Calculated properties

According to PBEsol+D3(BJ), wurtzite indium antimonide (under +1.5% shear between [0001] and [1-100]) (remark: without LO-TO splitting) has a highest optical phonon frequency at Γ of 183 cm^-1. Measurements on unstrained InSb (zincblende, F-43m) find a highest zone-centre phonon of 179.6 cm⁻¹ (300 K, polarized micro-Raman).